Computed values

Q: What does r2SCANh give for β-MnS?
A: The max. atomic moment is 4.25 Bohr magnetons, the saturation magnetic polarisation Js is 0.00 T and the magnetic energy difference ΔE = E_other − EFM (lowest-energy other order) is -138 meV per magnetic atom.
When it is measured, the ordered moment is 5 μB (β, zinc blende, for Mn).

Task: estimate the DFT (r2SCAN) result for K3Ir2O7 in I4/mmm.
Answer: max. atomic moment 0.86 Bohr magnetons, saturation magnetic polarisation Js 0.00 T and absolute DOS spin polarization at EF 0.0 %

Task: estimate the r2SCAN+rVV10 result for wurtzite-stannite Cu2MnGeS4.
Answer: max. atomic moment 4.14 Bohr magnetons and saturation magnetic polarisation Js 0.00 T
As measured, it has an ordered moment of 4.3 μB (for Mn, neutron diffraction).

Task: estimate the DFT-PBE result for CeAuIn in P-62m.
Answer: max. atomic moment 0.84 Bohr magnetons, saturation magnetic polarisation Js 0.14 T, absolute DOS spin polarization at EF 81 % and magnetic energy difference ΔE = E_other − EFM (lowest-energy other order) 1 meV per magnetic atom

Task: estimate the r2SCAN+U result for CdNiFe4O8 in R3m.
Answer: max. atomic moment 3.96 Bohr magnetons, saturation magnetic polarisation Js 0.89 T and magnetic energy difference ΔE = E_other − EFM (lowest-energy other order) -106 meV per magnetic atom

Task: estimate the DFT-PBE result for MnFeP4 in P2/m.
Answer: max. atomic moment 0.98 Bohr magnetons, saturation magnetic polarisation Js 0.15 T, absolute DOS spin polarization at EF 100 % and magnetic energy difference ΔE = E_other − EFM (lowest-energy other order) 16 meV per magnetic atom

Task: estimate the DFT-PBE result for cubic Laves phase LuCo2 in Fd-3m.
Answer: max. atomic moment 1.18 Bohr magnetons, saturation magnetic polarisation Js 0.51 T, absolute DOS spin polarization at EF 65 % and magnetic energy difference ΔE = E_other − EFM (lowest-energy other order) 30.3 meV per magnetic atom

Task: estimate the r2SCAN+U result for K3CoF6 in I4/m (remark: the magnetic order is undecided).
Answer: max. atomic moment 3.15 Bohr magnetons, saturation magnetic polarisation Js 0.00 T and magnetic energy difference ΔE = E_other − EFM (lowest-energy other order) 0.0 meV per magnetic atom